Calculated properties

Within rSCAN, HfZr2Al2N5 (R-3m) (remark: doubtful: it includes the strain energy of another functional's geometry) is found to have an enthalpy of formation of -1.63 eV/atom. Zr7N4O8 (P-1, triclinic) was studied in GGA-PBEsol, where its enthalpy of formation equals -2.87 eV/atom. Fe3CoB4 (Pm) was studied in r²SCAN (remark: doubtful: it includes the strain energy of another functional's geometry), where its enthalpy of formation equals -0.22 eV/atom. Al5P2As3 (R3m) was studied in GGA-PBEsol, where its enthalpy of formation equals -0.48 eV/atom. In5Sn (R32, rhombohedral) was studied in r²SCAN, where its enthalpy of formation equals 0.06 eV/atom. Within GGA-PBE, In2HfZrSi2 (P-3m1) is found to have an enthalpy of formation of 0.02 eV/atom. Cd3B2Pb3C2 (P-6m2, hexagonal) was studied in GGA-PBE, where its enthalpy of formation equals 1.14 eV/atom. Ru2Co5Ni (P4/mmm) was studied in GGA-PBEsol, where its enthalpy of formation equals 0.12 eV/atom. CaLaAl2O6 (Fm-3m, cubic) was studied in GGA-PBE, where its enthalpy of formation equals -2.94 eV/atom. Within vdW-DF-cx, PbTiSb2 (R3m, rhombohedral) is found to have an enthalpy of formation of 0.23 eV/atom. Sr2SnTiO6 (P4/mmm, tetragonal) (started as P4/mmm) was studied in GGA-PBE (remark: doubtful: it includes the strain energy of another functional's geometry), where its enthalpy of formation equals -2.63 eV/atom. Within MACE-MPA-0 (machine-learned potential), Sr2RuGeO6 (I4/m, tetragonal) is found to have an enthalpy of formation of -2.10 eV/atom. Within revPBE, Sc2YN3 (I4/mmm) (remark: doubtful: it includes the strain energy of another functional's geometry) is found to have an enthalpy of formation of -1.63 eV/atom. Within PET-OMAD-S (machine-learned potential), AlBNAs (R3m, rhombohedral) is found to have an enthalpy of formation of -0.61 eV/atom. NbGeCSi (P3m1) was studied in GGA-PBEsol, where its enthalpy of formation equals 0.15 eV/atom. LuNbO4 (P2/c, monoclinic) was studied in r²SCAN (remark: doubtful: it includes the strain energy of another functional's geometry), where its enthalpy of formation equals -3.54 eV/atom. ordered W0.5Mo0.5Se1.5Te0.5 (Imm2, orthorhombic) was studied in PBE+D3(BJ), where its enthalpy of formation equals -0.48 eV/atom. Within DFT-LDA, RhPtAl2 (P4/mmm) is found to have an enthalpy of formation of -1.03 eV/atom. SrLa (R-3m) was studied in AM05, where its enthalpy of formation equals 0.11 eV/atom. Within GGA-PBEsol, ZrTiO2 (P-6) is found to have an enthalpy of formation of -2.87 eV/atom. Within GGA-PBEsol, CsBa2AsCl2 (P-6m2, hexagonal) (remark: doubtful: it includes the strain energy of another functional's geometry) is found to have an enthalpy of formation of -1.73 eV/atom. GeSc2Se2Te2 (I-4m2, tetragonal) was studied in GGA-PBE, where its enthalpy of formation equals -0.98 eV/atom. Zn2HfPbO6 (R3, rhombohedral) was studied in SevenNet-l3i5+D3(BJ) (machine-learned potential), where its enthalpy of formation equals -1.88 eV/atom. Within TPSS, Sn2GeSeTe2 (P-3m1, trigonal) (remark: doubtful: it includes the strain energy of another functional's geometry) is found to have an enthalpy of formation of -0.30 eV/atom. Within GGA-PBE, CdNb2Se6 (P42/mnm) is found to have an enthalpy of formation of -0.48 eV/atom. Within SevenNet-l3i5 (machine-learned potential), La6PbSn (P4/mmm, tetragonal) is found to have an enthalpy of formation of -0.46 eV/atom. beta-Si3N4 was studied in DFT-LDA (remark: doubtful: it includes the strain energy of another functional's geometry), where its enthalpy of formation equals -1.48 eV/atom. Experiment gives it a formation enthalpy of -828 kJ/mol (powder, 298.15 K, fluorine combustion calorimetry). Within GGA-PBE, RuCoNi2 (F-43m) is found to have an enthalpy of formation of 0.22 eV/atom. Within SevenNet-0 (machine-learned potential), Na3NbO8 (I-42m, tetragonal) is found to have an enthalpy of formation of -1.31 eV/atom. zinc-blende MgSe (F-43m) was studied in rSCAN, where its enthalpy of formation equals -1.47 eV/atom. Experimentally, MgSe (NaCl type (B1), Fm-3m) has a formation enthalpy of -272 kJ/mol (298 K). Mo6GaSb (Pm-3, cubic) was studied in vdW-DF2 (remark: doubtful: it includes the strain energy of another functional's geometry), where its enthalpy of formation equals 0.24 eV/atom. Within rev-vdW-DF2, WHfS2Se2 (P3m1, trigonal) is found to have an enthalpy of formation of -0.94 eV/atom.